Ca$_4$NBiTe (space group Cmcm) by SOGGA11 -> calculated lowest direct bandgap 1.202 eV
CuAgZnGeS$_4$ (space group I-4) by vdW-DF2 -> calculated lowest direct bandgap 0.569 eV
NaBO2 (space group Cmc21) by WC -> calculated lowest direct bandgap 4.414 eV
PtSnSeS$_2$ (space group C2/m), (010) biaxial strain, ε = -2.25% by HISS -> calculated lowest direct bandgap 2.368 eV
Mg$_2$CdHgS$_2$Se$_2$ (space group Pmm2), (010) biaxial strain, ε = +3% by DD-r²SCANH+SOC -> calculated lowest direct bandgap 2.442 eV
CsBe$_4$P$_3$ (space group P4/mmm), uniaxially strained by +2% along [100], zero transverse strain by GAM -> calculated lowest direct bandgap 0.464 eV
SnO$_2$ (space group P2$_1$/c) by optB88-vdW (remark: doubtful: it relaxed to a cell whose proportions differ from the given one's by over 8%) -> calculated lowest direct bandgap 0.722 eV [measured: SnO2 (rutile, P42/mnm): band gap 3.8 eV (powder, UV-vis-NIR diffuse reflectance)]
BaTa2As2O11 (space group R-3m), -2.4% biaxial strain in the (11-20) plane by r²SCAN+SOC -> calculated lowest direct bandgap 3.244 eV
ZnO (space group R3m) by MS2 -> calculated lowest direct bandgap 0.709 eV [measured: ZnO (wurtzite, P63mc): band gap 3.2 eV]
Mg$_2$ZnCdSe$_4$ (space group Cm), (010) biaxial strain, ε = +2% by GGA-PBEsol -> calculated lowest direct bandgap 1.307 eV
La$_4$Te$_3$SeS$_3$ (space group C2) by DD-r²SCANH -> calculated lowest direct bandgap 2.910 eV
CdSc$_2$SeTe$_3$ (space group P1) by HSE -> calculated lowest direct bandgap 2.544 eV, hole eff. mass (directional harmonic avg.) 1.478 mₑ
FrBiBr$_6$ (space group R-3) by r²SCAN -> calculated lowest direct bandgap 0.503 eV
GaAl4P2As3 (space group I-4m2) by LMBJ -> calculated lowest direct bandgap 2.247 eV
HgTl2PbCl4 (space group C2/m), -1% biaxial strain in the (100) plane by GW (G0W0 from HSE06) -> calculated lowest direct bandgap 4.012 eV
Ga2AlNP2 (space group I-4m2) by SCAN0 -> calculated lowest direct bandgap 2.408 eV